Computed values

Formula  Space group  expt.  Method  Longitudinal wave velocity v$_l$ [km s⁻¹]  Transverse elastic wave velocity [km s⁻¹]  Debye temp. [K]
YLF (lithium yttrium fluoride)  -  -  optB86b-vdW  5.67  2.86  414
Cu$_2$Mg  Fd$\bar{3}$m  Debye temperature 336 K (C15, from elastic constants)  vdW-DF3-opt2  4.98  2.54  348
body-centered cubic metallic lithium  -  longitudinal speed of sound 6030 m/s, transverse speed of sound 2.3 km/s (polycrystal, 295 K, ultrasonic pulse-echo), Debye temperature 344 K (low-temperature value)  r2SCAN+D3  5.90  2.83  309